Simulation summary

Within DFT-r2SCAN, BaMnSi (space group P4mm) is found to have a max. atomic moment of 3.85 μ_B, a volume magnetization μ_0M of 0.00 T, an abs(P(E_F)) of 0.0 % and an energy of the lowest non-ferromagnetic order relative to the ferromagnetic state of -147 meV per magnetic atom.
In experiments on Fe(SO4)F (C2/c), the ordered moment is 4.32 μB (for Fe, at 2 K, by neutron diffraction). Within DFT-r2SCAN, Fe(SO4)F (space group C2/c) is found to have a max. atomic moment of 3.95 μ_B, a volume magnetization μ_0M of 0.00 T and an energy of the lowest non-ferromagnetic order relative to the ferromagnetic state of -84 meV per magnetic atom.
Y2Fe9Al8 (space group R-3m) was studied in DFT-r2SCAN, where its max. atomic moment equals 2.41 μ_B, its volume magnetization μ_0M equals 0.76 T, its abs(P(E_F)) equals 6 % and its energy of the lowest non-ferromagnetic order relative to the ferromagnetic state equals 12 meV per magnetic atom.
Fe2CrO6 (space group I212121) was studied in DFT-PBE, where its max. atomic moment equals 2.83 μ_B, its volume magnetization μ_0M equals 0.00 T and its energy of the lowest non-ferromagnetic order relative to the ferromagnetic state equals -465 meV per magnetic atom.
TaVMn (space group Imma) was studied in DFT-r2SCAN, where its max. atomic moment equals 1.91 μ_B, its volume magnetization μ_0M equals 0.00 T, its abs(P(E_F)) equals 0.0 % and its energy of the lowest non-ferromagnetic order relative to the ferromagnetic state equals -14.3 meV per magnetic atom.
Within DFT-r2SCAN, CaZrCoSi (space group P4/nmm) is found to have a max. atomic moment of 0.94 μ_B, a volume magnetization μ_0M of 0.00 T, an abs(P(E_F)) of 0.0 % and an energy of the lowest non-ferromagnetic order relative to the ferromagnetic state of -21 meV per magnetic atom.
Sr2NiCoO6 (space group I4/mmm) was studied in r2SCAN+U, where its max. atomic moment equals 2.35 μ_B, its volume magnetization μ_0M equals 0.33 T, its abs(P(E_F)) equals 42 % and its energy of the lowest non-ferromagnetic order relative to the ferromagnetic state equals 77 meV per magnetic atom.
Zr2NiAl3 (space group P63/mmc) was studied in DFT-r2SCAN, where its max. atomic moment equals 0.48 μ_B, its volume magnetization μ_0M equals 0.20 T, its abs(P(E_F)) equals 44 % and its energy of the lowest non-ferromagnetic order relative to the ferromagnetic state equals 21 meV per magnetic atom.
Ni(NH3)2Cl2 (space group Cm) was studied in r2SCAN+rVV10, where its max. atomic moment equals 1.51 μ_B, its volume magnetization μ_0M equals 0.00 T and its energy of the lowest non-ferromagnetic order relative to the ferromagnetic state equals -80 meV per magnetic atom.
Within DFT-r2SCAN, TlCrBrCl2 (space group Cmcm) is found to have a max. atomic moment of 3.36 μ_B, a volume magnetization μ_0M of 0.00 T and an energy of the lowest non-ferromagnetic order relative to the ferromagnetic state of -65 meV per magnetic atom.
Within DFT-r2SCAN, GdNiBC (space group P4/nmm) is found to have a max. atomic moment of 6.92 μ_B, a volume magnetization μ_0M of 1.67 T, an abs(P(E_F)) of 30 % and an energy of the lowest non-ferromagnetic order relative to the ferromagnetic state of 0.0 meV per magnetic atom.
Within DFT-r2SCAN, Ba2CoRuO6 (space group R3m) (remark: the magnetic order is undecided) is found to have a max. atomic moment of 2.70 μ_B, a volume magnetization μ_0M of 0.17 T and an energy of the lowest non-ferromagnetic order relative to the ferromagnetic state of -35 meV per magnetic atom.